At the PW91 level, GaNbO6Sr2 in P4/mmm shows a computed band gap of 0.71 eV. Experimentally, GaNbO6Sr2 (I4/m) has a band gap of 3.8 eV (powder, diffuse reflectance).